At the r2SCAN level, Cs2Fe2O3Se [R32, No. 155] shows a largest local moment of 3.38 μ_B, a saturation magnetization of 0.00 T and an energy gain of the FM state over the most stable alternative spin configuration of -565 meV per magnetic atom.
At the r2SCAN level, Ba2In [Pnma, No. 62] (remark: the magnetic order is undecided) shows a largest local moment of 0.14 μ_B, a saturation magnetization of 0.04 T, an unsigned degree of spin polarisation at EF of 17 % and an energy gain of the FM state over the most stable alternative spin configuration of 4 meV per magnetic atom.
At the r²SCAN+rVV10 level, KVMoF6 [Pmmm, No. 47] shows a largest local moment of 2.20 μ_B, a saturation magnetization of 0.00 T and an energy gain of the FM state over the most stable alternative spin configuration of -111 meV per magnetic atom.
According to r²SCAN+U, Ba2MnReO6 [R-3m, No. 166] (remark: the magnetic order is undecided) has a largest local moment of 4.15 μ_B, a saturation magnetization of 0.17 T, an unsigned degree of spin polarisation at EF of 100 % and an energy gain of the FM state over the most stable alternative spin configuration of -74 meV per magnetic atom. Experimentally, Ba2MnReO6 (Fm-3m) has a saturation moment per atom of 0.391 μB.
At the r2SCAN level, Co2Be [Fd-3m, No. 227] (remark: the magnetic order is undecided) shows a largest local moment of 1.83 μ_B, a saturation magnetization of 1.19 T and an unsigned degree of spin polarisation at EF of 66 %.
According to r2SCAN, V2ReRu [Fm-3m] has a largest local moment of 0.44 μ_B, a saturation magnetization of 0.14 T, an unsigned degree of spin polarisation at EF of 56 % and an energy gain of the FM state over the most stable alternative spin configuration of 5 meV per magnetic atom.
According to r2SCAN, GdAl2Ge2 [P-3m1, No. 164] has a largest local moment of 7.09 μ_B, a saturation magnetization of 0.80 T, an unsigned degree of spin polarisation at EF of 7 % and an energy gain of the FM state over the most stable alternative spin configuration of 4 meV per magnetic atom.
At the HSE06 level, SrFe2O4 [Cmc21] shows a largest local moment of 3.70 μ_B, a saturation magnetization of 0.00 T and an energy gain of the FM state over the most stable alternative spin configuration of -302 meV per magnetic atom.
At the r²SCAN+rVV10 level, Fe5TiNbO12 [R3, No. 146] shows a largest local moment of 3.81 μ_B, a saturation magnetization of 0.29 T and an energy gain of the FM state over the most stable alternative spin configuration of -267.9 meV per magnetic atom.
According to r²SCAN+U, K5V12O6F17 [P4/mmm] has a largest local moment of 2.25 μ_B and a saturation magnetization of 0.00 T.
At the r²SCAN+U level, Li2MnCl4 [Imma, No. 74] shows a largest local moment of 4.49 μ_B, a saturation magnetization of 0.00 T and an energy gain of the FM state over the most stable alternative spin configuration of -1 meV per magnetic atom.
According to r²SCAN+U, Ag3Ni2F7 [I4/mmm, No. 139] has a largest local moment of 1.72 μ_B, a saturation magnetization of 0.00 T and an energy gain of the FM state over the most stable alternative spin configuration of -66 meV per magnetic atom.
According to PBE, Y3Ni13B2 [P6/mmm, No. 191] has a largest local moment of 0.30 μ_B, a saturation magnetization of 0.07 T, an unsigned degree of spin polarisation at EF of 43 % and an energy gain of the FM state over the most stable alternative spin configuration of 0.0 meV per magnetic atom. In experiments on Y3Ni13B2 (phase not stated), the saturation moment per atom is 0.0139 μB (5 K, in 5 T, weak ferromagnetism).
At the r2SCAN level, Mn3CP [Cmcm, No. 63] shows a largest local moment of 2.58 μ_B, a saturation magnetization of 0.00 T, an unsigned degree of spin polarisation at EF of 0.0 % and an energy gain of the FM state over the most stable alternative spin configuration of -18 meV per magnetic atom.
At the r2SCAN level, niobium pyrophosphate (NbP2O7) [P21, No. 4] shows a largest local moment of 0.49 μ_B, a saturation magnetization of 0.08 T and an energy gain of the FM state over the most stable alternative spin configuration of 0.2 meV per magnetic atom.
According to r2SCAN, BeMnF4 [I41/amd, No. 141] has a largest local moment of 4.31 μ_B, a saturation magnetization of 0.00 T and an energy gain of the FM state over the most stable alternative spin configuration of -6 meV per magnetic atom.
At the r²SCAN+U level, MgFe2TeCl4 [C2, No. 5] shows a largest local moment of 3.46 μ_B, a saturation magnetization of 0.00 T and an energy gain of the FM state over the most stable alternative spin configuration of -104 meV per magnetic atom.
At the r²SCAN+U level, Na2CoF6 [P42/mnm] shows a largest local moment of 0.89 μ_B, a saturation magnetization of 0.00 T and an energy gain of the FM state over the most stable alternative spin configuration of -1 meV per magnetic atom.
According to r2SCAN, Gd(SeO3)Cl [Pnma, No. 62] (remark: the magnetic order is undecided) has a largest local moment of 6.85 μ_B, a saturation magnetization of 0.00 T and an energy gain of the FM state over the most stable alternative spin configuration of 0.0 meV per magnetic atom.
According to r2SCAN, Heusler Fe2VGe has a largest local moment of 1.81 μ_B, a saturation magnetization of 0.00 T and an unsigned degree of spin polarisation at EF of 0.0 %.
At the PBE level, spinel copper cobaltite shows a largest local moment of 0.26 μ_B, a saturation magnetization of 0.17 T, an unsigned degree of spin polarisation at EF of 94 % and an energy gain of the FM state over the most stable alternative spin configuration of 14 meV per magnetic atom.
According to r²SCAN+rVV10, RbCrBr3 [P21/c, No. 14] has a largest local moment of 3.52 μ_B, a saturation magnetization of 0.00 T and an energy gain of the FM state over the most stable alternative spin configuration of -3 meV per magnetic atom.
According to HSE06, inverse spinel nickel ferrite [Imma, No. 74] has a largest local moment of 4.00 μ_B, a saturation magnetization of 0.32 T and an energy gain of the FM state over the most stable alternative spin configuration of -197 meV per magnetic atom. Experimentally, NiFe2O4 (inverse spinel, Fd-3m) has an ordered moment of 4.73 μB (for Fe, octahedral B site, neutron diffraction). Experimentally, NiFe2O4 (spinel, Fd-3m) has a saturation magnetisation of 0.34 T (298 K).
At the r²SCANh level, CaMn4O8 [C2/m, No. 12] shows a largest local moment of 3.29 μ_B, a saturation magnetization of 0.00 T and an energy gain of the FM state over the most stable alternative spin configuration of -4 meV per magnetic atom.